{"compound": "CuAu2Co2Sb", "space_group": "#187", "method": "DFT (PBEsol)", "volume [Å³ per atom]": 14.7}
{"compound": "Li2CN2", "space_group": "#139", "system": "biaxially strained by +1% in the (001) plane", "method": "DFT-LDA", "volume [Å³ per atom]": 11.1, "measured": "unstrained Li2CN2 (I4/mmm): volume 11.78 Å³/atom (diffraction)"}
{"compound": "B2 MnNi", "space_group": "#221", "method": "MEAM (force field)", "volume [Å³ per atom]": 11.7, "measured": "volume 13.23 Å³/atom (diffraction)"}
{"compound": "TiPbAs2O8", "space_group": "#12", "method": "DFT-LDA", "volume [Å³ per atom]": 13.4}
{"compound": "Cu5AgRu2", "space_group": "#156", "system": "-3% [0001] uniaxial strain", "method": "r2SCAN meta-GGA", "volume [Å³ per atom]": 12.8}
{"compound": "ordered Rb0.8Cs0.2I", "space_group": "#71", "method": "r2SCAN meta-GGA", "volume [Å³ per atom]": 52.5}
{"compound": "Kr", "space_group": "#194", "method": "r²SCAN+D3(BJ)", "remark": "doubtful: two programs disagree under rev-vdW-DF2", "volume [Å³ per atom]": 44.7}
{"compound": "ZnMnSrP", "space_group": "#129", "method": "DFT (PBEsol)", "volume [Å³ per atom]": 19.6}